* rhombohedral ordered WAs2Te1.5Se0.5 (R3m, rhombohedral): optB86b-vdW cell volume per atom 25 Å3/atom
* SrCeGd11Cu3O24 (P1), (01-1) surface: r2SCAN γ_surf 0.8 J m⁻²
* hexagonal OsB: r2SCAN formation enthalpy -0.3 eV per atom
* orthorhombic Au3 Ba1 Cs1 (Pmma, orthorhombic): r2SCAN theoretical bandgap 0.0 eV
* tetragonal Cu1 Hg1 Sc1 Te4 Zn1 (I-4, tetragonal), (0 0 1) facet: r2SCAN γ_surf 0.3 J m⁻²
* MgAl2O4 (Cmcm): HSE06 theoretical bandgap 7.2 eV
* monoclinic Al7 B1 N8 (Cm, monoclinic): r2SCAN+rVV10 magnetic moment 0.0 μB per atom
* YSiBO5 (P21/c): r2SCAN magnetic moment 0.0 μB per atom
* ZnGa2GeN4 (I-42m): HSE06 theoretical bandgap 3.0 eV [experiment: ZnGa2GeN4 (alloy, P63mc): band gap 3.02 eV]
* Rb2Nb40Sb11Te4I2 (Imm2): r2SCAN+rVV10 energy relative to competing phases 38 meV per atom
* tetragonal Co4 Si4 Zr3 (I4/mmm, tetragonal): r2SCAN cell volume per atom 14 Å3/atom
* triclinic Hg11 Ru1 S8 Te4 (P1, triclinic): r2SCAN+rVV10 rigidity modulus 11 GPa, Young's modulus 31 GPa
* orthorhombic La6 Rh5 (Pnnm, orthorhombic): r2SCAN bulk modulus K 67 GPa
* triclinic Ag8 At1 In8 S7 Sb1 Te7 (P1, triclinic): HSEsol formation enthalpy -0.4 eV per atom
* PbNb2O6 (C2/c), (100) surface: r2SCAN γ_surf 0.5 J m⁻²
* monoclinic B2 K2 O5 Zn1 (C2/c, monoclinic): r2SCAN formation enthalpy -2.3 eV per atom
* orthorhombic Cd6 Ge1 Te8 (Imm2, orthorhombic), (1 1 2) facet: r2SCAN+rVV10 γ_surf 0.4 J m⁻²
* GaIr2O6 (P42/mnm): r2SCAN (remark: the magnetic order is undecided) magnetic moment 0.0 μB per atom
* In2Si2O7 (P21/c): derived from a search for surface states (r2SCAN) semilocal Eg(surface)/Eg(bulk) 84 %
* Re2PtN (P63/mmc): a learned potential, on a structure that the potential relaxed and DFT didn't V_MLIP (MLIP-relaxed geometry, not DFT-relaxed) 12.22 Å3/atom, MLIP formation energy (MLIP-relaxed structure, no DFT relaxation) 0.172 eV per atom, MLIP energy above competing phases (MLIP-relaxed structure, no DFT relaxation) 341 meV per atom
* Lu3Si6N11 (P4bm): r2SCAN cell volume per atom 12 Å3/atom
* MgNi3C (Pm-3m): r2SCAN (remark: the magnetic order is undecided) magnetic moment 0.1 μB per atom
* monoclinic Ir1 Mo8 O32 Sc7 (C2/m, monoclinic): r2SCAN+U IIR of the most intense line 11039 km/mol per formula unit, ΣI_IR/V (all modes) 160.14 km/mol per Å³, ratio of strongest-line to total infrared intensity (I_max/I_tot) 12 %, frequency of the highest optical mode at q = 0 neglecting LO–TO splitting 814 cm^-1
* 8H-ZnS (P63mc): HSE06 cell volume per atom 20 Å3/atom [experiment: volume 19.71 Å³/atom (8-layer polytype, diffraction)]